formula, space group, system, measured, functional, remark, result
Eu2HgCd, Fm-3m, -, -, PBE, -, ρ_calc 8.598 g/cm^3; average nearest-neighbor distance 3.382 Å; a-axis length 7.811 Å; average distance from the Cd site to its 8 nearest neighbors 3.382 Å
WAl2 intermetallic, Fm-3m, -, -, PBE, -, ρ_calc 6.934 g/cm^3; average nearest-neighbor distance 2.645 Å; a-axis length 6.107 Å; average distance from the W site to its 8 nearest neighbors 2.645 Å
ordered Ta0.5Nb0.5C, R-3m, -, -, PBE, -, ρ_calc 10.99 g/cm^3; average nearest-neighbor distance 2.236 Å
rock salt lead monoselenide, Fm-3m, -, "density = 8.15 g/cm³ (300 K), a = 6.147 Å (300 K)", PBE, -, ρ_calc 7.942 g/cm^3; average nearest-neighbor distance 3.104 Å; a-axis length 6.209 Å; average distance from the Pb site to its 6 nearest neighbors 3.104 Å
SnZnO2 (tin zinc oxide), P-6m2, -, -, PBE, -, ρ_calc 5.658 g/cm^3; average nearest-neighbor distance 2.235 Å; a-axis length 3.872 Å; lattice parameter c 4.885 Å; average distance from the Sn site to its 5 nearest neighbors 2.318 Å
fluorite-type SnO2, Fm-3m, -, "SnO2 (tetragonal, P42/mnm): density = 6.85 g/cm³ (298 K)", PBE, -, ρ_calc 7.330 g/cm^3; average nearest-neighbor distance 2.230 Å; a-axis length 5.150 Å; average distance from the Sn site to its 8 nearest neighbors 2.230 Å
HfSiGe2, P-4m2, -, -, r2SCAN, -, ρ_calc 5.906 g/cm^3; average nearest-neighbor distance 2.479 Å; a-axis length 4.010 Å; lattice parameter c 6.150 Å; average distance from the Hf site to its 4 nearest neighbors 2.634 Å
Al2NiAg intermetallic, R3m, -, -, PBEsol, -, ρ_calc 6.311 g/cm^3; average nearest-neighbor distance 2.562 Å; a-axis length 2.813 Å; lattice parameter c 25.39 Å; average distance from the Al site to its 12 nearest neighbors 2.760 Å
Ti2NbN3, Immm, -, -, PBEsol, -, ρ_calc 6.569 g/cm^3; average nearest-neighbor distance 2.107 Å; a-axis length 3.008 Å; length of lattice vector b 4.271 Å; lattice parameter c 9.079 Å; average distance from the Nb site to its 6 nearest neighbors 2.166 Å
NiPt intermetallic, Pm-3m, -, -, PBE, -, ρ_calc 15.84 g/cm^3; average nearest-neighbor distance 2.585 Å; a-axis length 2.985 Å; minimum nearest-neighbour distance for Pt 2.585 Å
strontium titanium trioxide, P4mm, -, SrTiO3 (Pm-3m): density = 5.13 g/cm³ (specific gravity), PBEsol, -, ρ_calc 5.146 g/cm^3; average nearest-neighbor distance 2.079 Å; a-axis length 3.894 Å; lattice parameter c 3.905 Å; average distance from the Sr site to its 12 nearest neighbors 2.756 Å
CsCu2Cl3 (cesium copper chloride), Cmcm, -, "a = 9.498, b = 11.887, c = 5.594 Å (diffraction, on the paper's own axes)", PBE, -, ρ_calc 3.544 g/cm^3; average nearest-neighbor distance 2.542 Å; a-axis length 9.954 Å; length of lattice vector b 13.13 Å; lattice parameter c 5.252 Å; mean radius of the first coordination shell around the chlorine site 2.404 Å
rock salt hafnium(III) nitride, Fm-3m, uniaxially strained by -3% along [001], unstrained HfN (Fm-3m): density = 13.8 g/cm³, PBE, -, ρ_calc 13.98 g/cm^3; average nearest-neighbor distance 2.199 Å; distance from hafnium to the closest atom in its first coordination shell 2.199 Å; d_max from Hf to its first coordination shell 2.280 Å; average Poisson strain 0.571 %
rhombohedral ScCuO2, -, -, "a = 3.22, c = 17.1 Å (3-layer polytype, powder)", r2SCAN, -, ρ_calc 4.548 g/cm^3; average nearest-neighbor distance 1.902 Å; a-axis length 3.224 Å; lattice parameter c 17.10 Å; average distance from the Sc site to its 6 nearest neighbors 2.123 Å
Na3NbO8 (sodium niobium oxide), I-42m, -, -, PBE, -, ρ_calc 3.075 g/cm^3; average nearest-neighbor distance 1.772 Å; a-axis length 6.229 Å; lattice parameter c 8.070 Å; mean radius of the first coordination shell around the sodium site 2.523 Å
cubic Laves phase NaAu2, -, (001)-plane biaxial strain: -1%, -, PBE, -, ρ_calc 11.15 g/cm^3; average nearest-neighbor distance 2.941 Å; distance from sodium to the closest atom in its first coordination shell 3.266 Å; d_max from Na to its first coordination shell 3.430 Å; (001) out-of-plane strain 1.228 %
vacancy-ordered double perovskite dipotassium hexabromoplatinate, -, -, "density = 4.54 g/cm³, a = 10.38 Å (K2PtCl6 type (J1_1))", PBE, -, ρ_calc 4.231 g/cm^3; average nearest-neighbor distance 2.776 Å; a-axis length 10.57 Å; mean radius of the first coordination shell around the bromine site 2.501 Å
W4Ag intermetallic, I4/m, -, -, PBE, -, ρ_calc 17.00 g/cm^3; average nearest-neighbor distance 2.746 Å; a-axis length 7.170 Å; lattice parameter c 3.205 Å; average distance from the Ag site to its 8 nearest neighbors 2.854 Å
In3Ga3P4Sb2, Cm, -, -, PBEsol, -, ρ_calc 5.021 g/cm^3; average nearest-neighbor distance 2.453 Å; a-axis length 15.36 Å; length of lattice vector b 4.160 Å; lattice parameter c 9.919 Å; lattice parameter β (conventional cell) 106.0 °
AuGa3 intermetallic, Fm-3m, -, -, PBEsol, -, ρ_calc 9.656 g/cm^3; average nearest-neighbor distance 2.831 Å; a-axis length 6.537 Å; minimum nearest-neighbour distance for Au 2.831 Å
CuAu-I Ga0.5Al0.5As, -, -, -, PBE, -, ρ_calc 4.327 g/cm^3; average nearest-neighbor distance 2.483 Å
CrHfCN, R3m, -, -, PBEsol, not the ground state, ρ_calc 10.42 g/cm^3; average nearest-neighbor distance 2.128 Å; a-axis length 3.119 Å; lattice parameter c 14.56 Å; average distance from the Cr site to its 6 nearest neighbors 2.123 Å
Co2Pd intermetallic, P4/mmm, -, -, PBEsol, -, ρ_calc 8.132 g/cm^3; average nearest-neighbor distance 2.471 Å; a-axis length 4.217 Å; lattice parameter c 2.576 Å; average distance from the Pd site to its 10 nearest neighbors 2.492 Å
PbCdTe2, Pmn21, -, -, rev-vdW-DF2, -, ρ_calc 7.010 g/cm^3; average nearest-neighbor distance 2.898 Å; a-axis length 4.501 Å; length of lattice vector b 4.674 Å; lattice parameter c 12.95 Å; average distance from the Te site to its 3 nearest neighbors 2.984 Å